SrIrO4 (C2/c) by HSE06 → calculated least direct gap 1.92 eV
AuAsS (P21), no spin by HSE06+D3 → calculated least direct gap 1.18 eV, density 7.91 g/cm³
Ca2Sb2Te5 (P-3m1) by HSE06 → calculated least direct gap 0.94 eV
AgCuGa2Se4 (I-4) by HSE06 → calculated least direct gap 1.31 eV, calculated band gap with spin-orbit coupling 1.25 eV
NdMoO4 (P21/c) by HSE06 (remark: 4f levels left out) → calculated least direct gap 1.52 eV, calculated band gap with spin-orbit coupling 1.48 eV
Ag2CuSbSe4 (I-4) by HSE06 → calculated least direct gap 0.29 eV, calculated band gap with spin-orbit coupling 0.23 eV
Rb2Te2 (P-62m) by HSE06 → calculated least direct gap 1.76 eV
YAB (YAl3(BO3)4) (R32) by r2SCANh → calculated least direct gap 7.15 eV, calculated band gap with spin-orbit coupling 7.10 eV, density 3.77 g/cm³, energy above competing phases -18 meV/atom [measured: optical gap 7.29 eV (vacuum-ultraviolet transmission cutoff), optical gap 7.5 eV (ultraviolet transmission cutoff), density 3.72 g/cm³ (huntite type, single crystal)]
SrLa4ON4 (I4/m) by HSE06 → calculated least direct gap 1.37 eV, density 6.49 g/cm³, energy above competing phases 24 meV/atom
Li2Cr2(PO4)3 (P-1) by HSE06 → calculated least direct gap 0.99 eV
LiMgVO4 (Cmcm) by LDA → calculated least direct gap 3.58 eV [measured: band gap 3.43 eV (powder, UV-Vis diffuse reflectance)]
low-temperature lithium orthoarsenate by HSE06 → calculated least direct gap 6.67 eV, density 3.18 g/cm³, energy above competing phases -143 meV/atom [measured: density 3.07 g/cm³ (orthorhombic, 288 K)]
BaGaF5 (P212121) by HSE06 → calculated least direct gap 8.61 eV, calculated band gap with spin-orbit coupling 8.59 eV
LiNd6O4(BO3)3F2 (C2/c) by HSE06 (remark: 4f levels left out) → calculated least direct gap 6.04 eV, calculated band gap with spin-orbit coupling 5.97 eV
GaGeI (Cmcm) by r2SCAN+rVV10 → calculated least direct gap 0.55 eV
Zn3InAlO6 (R3m) by r2SCAN → calculated least direct gap 1.87 eV